With GGA-PBEsol, we obtain for Be2C (Fm-3m) a heat of formation of -0.25 eV per atom. As measured, it has a formation enthalpy of -27.96 kcal/mol (298.15 K).
Calculations on rutile CrO2 (P42/mnm) with GGA-PBEsol yield a heat of formation of -1.98 eV per atom. Experiment gives it a formation enthalpy of -598 kJ/mol (298 K).
Calculations on B2 NiGa with vdW-DF2 yield a heat of formation of -0.12 eV per atom. Experimentally, NiGa (Pm-3m) has a formation enthalpy of -89.81 kJ/mol (powder, 298 K, direct synthesis calorimetry).
With r²SCAN, we obtain for Ru3Sn7 (Im-3m) a heat of formation of -0.16 eV per atom.
With SCAN, we obtain for zinc-blende BeSe (F-43m) a heat of formation of -0.94 eV per atom.
With rVV10, we obtain for Pb5Ge3O11 (P3) a heat of formation of -1.53 eV per atom.
Calculations on Sr2YTaO6 (P21/c) with PBE0 yield a heat of formation of -3.31 eV per atom.
With revPBE, we obtain for 3R-CuCrO2 a heat of formation of -1.32 eV per atom. Experiment gives CuCrO2 (R-3m) a formation enthalpy of -670.8 kJ/mol (delafossite 3R, powder, 298 K, third-law analysis of literature emf data with measured heat capacity).
Calculations on B20 MnSi (P213) with HSE yield a heat of formation of 0.00 eV per atom. When MnSi (P213) is measured, the formation enthalpy is -14.48 kcal/mol (298 K).
With BLYP, we obtain for D022 TiAl3 (I4/mmm) a heat of formation of -0.39 eV per atom. When it is measured, the formation enthalpy is -147.7 kJ/mol (298 K, direct reaction calorimetry).
Calculations on Cs2CdSn3Se8 (P212121) with MS2 yield a heat of formation of -0.70 eV per atom.
With BLYP, we obtain for PrB6 (Pm-3m) a heat of formation of -0.48 eV per atom.
Calculations on anti-CdI2-type Ta2C with HSEsol yield a heat of formation of -0.79 eV per atom. Experimentally, it has a formation enthalpy of -47.2 kcal/mol (298 K).
With revTPSS, we obtain for Yb2CdS4 (Fd-3m) a heat of formation of -1.45 eV per atom.
Calculations on Li2SiO3 (Cmc21) with LAK yield a heat of formation of -2.74 eV per atom. As measured, it has a formation enthalpy of -1649.5 kJ/mol (orthorhombic, 298.15 K).
Calculations on Ba2BiInS5 (Cmc21) with GGA-PBE yield a heat of formation of -1.28 eV per atom.